compound & space group & case & theory & remark & volume per atom [Å^3/atom] & experiment \\
\hline
TiSn3S7Te & R3m & -0.75% biaxial strain in the (0001) plane & PET-MAD-S 1.6 (machine-learned potential) & - & 23.9 & - \\
fcc Pd & - & - & PBE & - & 15.4 & volume = 14.71 Å³/atom (diffraction) \\
PbCdSe2 & #156 & - & MACE-MPA-0 (machine-learned potential) & - & 35.0 & - \\
zinc-blende GaAs & - & - & MACE-MPA-0 (machine-learned potential) & - & 23.6 & volume = 22.59 Å³/atom (diffraction) \\
HfPd2 & #139 & +1.6% (001) biaxial strain & PBE & - & 17.5 & - \\
TiTaGe2Si2 & F222 & -1.5% uniaxial strain along [100] & PBEsol & - & 14.7 & - \\
GeZrO4 & #65 & - & SevenNet-l3i5 (machine-learned potential) & - & 11.5 & GeZrO4 (I41/a): volume = 10.41 Å³/atom (diffraction) \\
ordered Ge0.25Si0.75 & #146 & - & PET-OMat-S (machine-learned potential) & - & 21.1 & - \\
HfSiO4 & #166 & - & r²SCAN & - & 9.2 & HfSiO4 (I41/amd): volume = 10.73 Å³/atom (diffraction) \\
δ-TiN & - & -0.75% [110] uniaxial strain & MEAM (force field) & - & 9.5 & unstrained TiN (Fm-3m): volume = 9.49 Å³/atom (diffraction) \\
alpha-HGaO2 & Pnma & -0.75% uniaxial strain along [010] & PBEsol & - & 8.1 & unstrained HGaO2 (Pnma): volume = 8.21 Å³/atom (303 K, diffraction) \\
MoGeSi & I4mm & - & PBE & - & 14.6 & - \\
LiHS & #26 & - & r²SCAN & - & 15.6 & volume = 15.81 Å³/atom (diffraction) \\
Mg2ZnO3 & #139 & -0.8% (001) biaxial strain & optB88-vdW & - & 9.7 & - \\
cubic Mn3Ga & #225 & -0.5% (001) biaxial strain & PBE & not the ground state & 11.9 & - \\
TaTi4C5 & #166 & +0.75% (0001) biaxial strain & PBEsol & - & 10.2 & - \\